DFT results

crystal; symmetry; system; measured; method; remark; result
Al2In2BiAs2Sb; No. 25; -; -; PBE+D4; -; formation energy per atom -0.10 eV per atom
CaFCl; No. 194; biaxial ε∥ = +2%, (11-20) plane; unstrained CaFCl (P4/nmm): volume = 17.23 Å³/atom (diffraction); DFT (r2SCAN); -; cell volume per atom 18.5 Å3/atom
MgMnZnN3; No. 9; nonmagnetic calculation; -; optB88-vdW; -; theoretical E_gap 0.00 eV
SrPbTi2O6; No. 38; -; -; DFT (r2SCAN); -; cell volume per atom 12.3 Å3/atom
Mo6GaSb; No. 200; -; -; vdW-DF2; doubtful: it includes the strain energy of another functional's geometry; formation energy per atom 0.24 eV per atom
Mg2TiSiO6; No. 146; -; -; DFT-PBEsol; -; Debye characteristic temperature from elastic data 804.1 K
GeSiO3; No. 38; -; -; DFT-PBE; doubtful; hole effective mass (harmonic mean over directions) 1.377 m0
PtPd2Ni3Si3; Amm2; -; -; MACE-MPA-0 (machine-learned potential); -; lowest zone-center optical phonon frequency (negative if imaginary) 75.60 cm⁻¹
InGaAl2O6; Cm; +1.5% biaxial strain in the (100) plane; -; DFT-PBE; -; "longest O–X distance (X = first-shell neighbor) 2.247 Å; (100) out-of-plane strain -1.810 %"
HfMn4Al8; No. 139; -; -; BLYP; -; DOS within ~0.4 eV of EF 0.725 states/eV per atom
BiNbC2; R3m; on the lattice of BiVC2; -; DFT (LDA); doubtful: the gap is so narrow that the bands may be crossed or inverted; theoretical E_gap 0.13 eV
WSeTe; -; 2D form; -; DFT (LDA); doubtful; conduction band minimum below the vacuum level 3.40 eV
MoSe2; -; sheet, -1% biaxial strain in its plane; -; HSE06@PBE; -; conduction band minimum below the vacuum level 3.35 eV
alpha-CsCl; Pm-3m; +0.75% biaxial strain in the (001) plane; CsCl (Pm-3m): highest zone-centre phonon = 101 cm⁻¹ (film, far-infrared transmission); DFT-PBEsol; without LO-TO splitting; maximum zone-center phonon frequency (no LO-TO splitting) 90 cm⁻¹
HgBa2Ca2Pd3O8; No. 123; -; -; DFT (LDA); doubtful: it includes the strain energy of another functional's geometry; formation energy per atom -1.87 eV per atom
NbZrC2; P4/mmm; -; -; PET-MAD-S 1.6 (machine-learned potential); -; cell volume per atom 12.1 Å3/atom
PbTiN2; R-3m; at 15 GPa; -; PET-OMAD-S (machine-learned potential); -; cell volume per atom 11.8 Å3/atom
GeSi2; No. 44; biaxially strained by +1.6% in the (001) plane, cell otherwise fixed; -; PET-OMAD-S (machine-learned potential); -; "strain energy 5.909 meV/atom; ⟨σ∥⟩ (tension positive) 2.745 GPa"
In4PAs2Sb; No. 38; -; -; PET-OMat-S+D3(BJ) (machine-learned potential); -; cell volume per atom 29.4 Å3/atom
MnRuSn4; No. 97; -; -; DFT-PBE; -; theoretical E_gap 0.00 eV
SnCuO2; P4mm; -; -; PBE+D3(BJ); -; formation energy per atom -0.82 eV per atom
KO3Br; No. 160; -; -; PBE0@PBE; -; theoretical direct gap Eg,dir 6.287 eV
RuCoAl2; No. 123; external pressure of 6 GPa; -; PET-OMat-S (machine-learned potential); -; cell volume per atom 12.3 Å3/atom
willemite-II Si3N4; -; -1.5% [001] uniaxial strain; -; non-SCC DFTB (tight binding); -; "strain energy 1.907 meV/atom; uniaxial stress σ (positive in tension) -4.251 GPa"